Computed values

As measured, LaNi (Cmcm) has a band gap of 0 eV (a metal, no gap). GGA-PBEsol gives LaNi (P6$_{3}$/mmc) a calculated band gap E$_{g}$ of 0.00 eV. DFT-LDA predicts that ordered Ta$_{0.5}$Nb$_{0.5}$W (Pmmm) has a calculated band gap E$_{g}$ of 0.00 eV. HSE gives FeRu$_{4}$In$_{5}$ (P4/mmm) a calculated band gap E$_{g}$ of 0.00 eV. WC predicts that Al6NP4As (P3m1) (at 8 GPa) has a calculated band gap E$_{g}$ of 0.29 eV. revTPSS gives Pb$_{4}$HgS$_{4}$Te (I4/m) a calculated band gap E$_{g}$ of 0.00 eV. Measurements on Sb2S2Se (alloy, Pnma) find a band gap of 1.42 eV (film, optical transmission). HSE predicts that Sb$_{2}$S$_{2}$Se (I4$_{1}$md) has a calculated band gap E$_{g}$ of 2.30 eV. PBEsol+DMFT predicts that ordered W$_{0.5}$Mo$_{0.5}$STe (R3m) has a calculated band gap E$_{g}$ of 0.23 eV. GW (G₀W₀@r²SCAN) gives magnesium sulfide (P3m1) a calculated band gap E$_{g}$ of 5.31 eV. LAK gives Hf$_{3}$Pb (Cmcm) a calculated band gap E$_{g}$ of 0.00 eV. HSE gives Ti$_{6}$MoCu (I4/mmm) a calculated band gap E$_{g}$ of 0.00 eV. GGA-PBEsol gives Cu3AlGa2Te6 (Cm) (Cm order with 33% unlike pairs) a calculated band gap E$_{g}$ of 0.00 eV. B1WC gives LiSrHfNbO$_{6}$ (F-43m) a calculated band gap E$_{g}$ of 3.90 eV. As measured, unstrained ZnTa2O6 (Pbcn) has a band gap of 4.36 eV. mBEEF predicts that ZnTa2O6 (C2) (-2.4% biaxial strain in the (001) plane) has a calculated band gap E$_{g}$ of 4.51 eV. HSE gives ZrHf$_{2}$Zn$_{3}$ (P4/mmm) a calculated band gap E$_{g}$ of 0.00 eV. HSE gives MoSiGe (P3$_{2}$12) (-1.5% biaxial strain in the (11-20) plane) a calculated band gap E$_{g}$ of 0.49 eV. r²SCAN+rVV10 gives ordered W$_{0.25}$Mo$_{0.75}$STe (P-6m2) a calculated band gap E$_{g}$ of 0.00 eV. r²SCAN predicts that PbLaAlS$_{4}$ (P2$_{1}$/m) has a calculated band gap E$_{g}$ of 2.46 eV. In experiments on ZnO0.5S0.5 (alloy), the band gap is 2.6 eV (films by pulsed laser deposition and ALD). B1WC gives Zn2OS (I-42d) a calculated band gap E$_{g}$ of 2.35 eV. r²SCAN predicts that MnCoAl (I4mm) (remark: doubtful: it relaxed to a cell whose proportions differ from the given one's by over 8%) has a calculated band gap E$_{g}$ of 0.00 eV. DFT-LDA gives Ta$_{2}$GaSe$_{2}$ (R-3m) (-1.5% biaxial strain in the (0001) plane) a calculated band gap E$_{g}$ of 0.00 eV. MS-PBEl gives C10H2I2O2S2 (P21/c) (at 3 GPa) a calculated band gap E$_{g}$ of 0.69 eV. HSE gives ordered Ge$_{0.2}$Sn$_{0.8}$S$_{1.4}$Se$_{0.6}$ (P3m1) a calculated band gap E$_{g}$ of 0.75 eV. HSE gives Cr$_{4}$SiN$_{3}$ (P6$_{3}$/mmc) (remark: not the ground state) a calculated band gap E$_{g}$ of 0.00 eV. In experiments on unstrained BeO (P63mc), the band gap is 10.59 eV (ground-state structure, not zinc-blende; at Γ). PBE0@PBE predicts that β-beryllium oxide (+1% biaxial strain in the (001) plane) has a calculated band gap E$_{g}$ of 9.66 eV.